Computed values

Within PET-OMAD-S (machine-learned potential), ordered Ga1.5Al1.5P2N (space group P3m1) is found to have a V/N of 16.8 Å3/atom.

Within PET-OMat-S (machine-learned potential), TmMn2Sn2 (space group I4/mmm) is found to have a bulk modulus K of 59 GPa.

Within SevenNet-0 (machine-learned potential), Cu2HPTe4 (space group P1) (remark: without LO-TO splitting) is found to have an ω_max(Γ) of 1934 cm⁻¹.

Within r2SCAN, zirconium orthogermanate (space group Cm) is found to have a calculated direct gap E_g,dir of 3.852 eV.

Within optB86b-vdW, UFe2P2 (space group P4/nmm) (+1.5% equibiaxial strain in (001), other strain components zero) is found to have an electronic DOS in a window of about ±0.2 eV centered on the Fermi energy of 1.020 states/eV per atom, a spin polarization near E_F of 49.11 % and a largest on-site spin moment of 0.451 μB.

MnFe4Co2Pd (space group I4/mmm) was studied in MACE-MPA-0 (machine-learned potential), where its bulk modulus K equals 165 GPa.

Within r2SCAN, CsAgAu2Se2 (space group C2/m) ((001) in-plane biaxial strain of +0.8%) is found to have a harmonic mean of the directional hole effective masses of 0.496 mₑ, a strain energy of 0.211 meV/atom and an average in-plane normal stress (+ tensile, − compressive) of 0.126 GPa.

NaBeAs (space group P63/mmc) (+2% equibiaxial strain in (10-10), other strain components zero) was studied in PBEsol (remark: without LO-TO splitting), where its ω_max(Γ) equals 567 cm⁻¹.

Within optB88-vdW, Cu3Au-type Ni3Sn (+1% equibiaxial strain in (001), other strain components zero) is found to have a Fermi velocity averaged over the Fermi surface of 1.365 10⁵ m/s.

Within GLLB-SC, CdHgZn2Te4 (space group Cm) is found to have an electron effective mass m* of 0.06 mₑ.

NbWMn2 (space group P4/mmm) (P4/mmm order with 67% unlike pairs) was studied in MACE-MPA-0 (machine-learned potential), where its ΔH_f equals -0.05 eV/atom.

Experimentally, unstrained Mn2V2O7 (alpha, triclinic, P-1) has an ordered moment of 5.19 μB (single crystal, for Mn, 4 K, single-crystal neutron diffraction refinement). Within HSE06, beta-manganese(II) pyrovanadate (-2.4% equibiaxial strain in (001), other strain components zero) is found to have a largest on-site spin moment of 4.313 μB, a strain energy of 9.397 meV/atom and an average in-plane normal stress (+ tensile, − compressive) of -5.181 GPa.

Mg2Ir4InGe3 (space group P-4m2) was studied in PET-OMat-S (machine-learned potential), where its V/N equals 18.1 Å3/atom.

Within mBEEF, pyrite iridium(IV) oxide ((001) in-plane biaxial strain of -1.5%) is found to have an electronic DOS in a window of about ±0.4 eV centered on the Fermi energy of 0.618 states/eV per atom.

K2SiAsP (space group Ima2) was studied in r²SCAN50, where its calculated E_gap equals 4.01 eV.

Within r2SCAN, SnCd5SeTe5 (space group Cm) is found to have a ⟨d_NN⟩ (Cd site, 6-fold coordination) of 3.028 Å.

WIr2Co (space group Ama2) was studied in r2SCAN, where its lattice parameter a equals 4.305 Å, its cell parameter along the b axis equals 9.356 Å, its lattice parameter c equals 5.375 Å, its theoretical density equals 19.24 g/cm3 and its avg. NN distance r_NN equals 2.611 Å.

Within PBEsol, CoRuF6 (space group P312) is found to have a largest on-site spin moment of 2.706 μB.

When LaTiO3 (Pm-3m) is measured, the volume is 12.05 Å³/atom (diffraction). Within mBEEF, cubic lanthanum titanium trioxide (space group Pm-3m) is found to have a V/N of 12.2 Å3/atom.

Within r2SCAN, Mg3CdBeSeTe4 (space group Cm) is found to have a ΔH_f of -0.85 eV/atom.

Y2Hf2Rh3 (space group R-3m) was studied in PBEsol, where its electronic DOS in a window of about ±0.2 eV centered on the Fermi energy equals 0.636 states/eV per atom.

CuAlSTe (space group Pmm2) was studied in HSE06, where its calculated E_gap equals 1.16 eV.

In the lab, unstrained NaVS2 (R3m) shows a volume of 16.98 Å³/atom (diffraction). P3-type NaVS2 (under uniaxial strain of -1% in the [11-20] direction) was studied in PBEsol (remark: not the ground state), where its V/N equals 17.7 Å3/atom.

BaLi4As2 (space group R-3m) (in the BaLi4Sb2 lattice) was studied in r²SCAN+rVV10, where its harmonic mean of the directional hole effective masses equals 0.380 mₑ.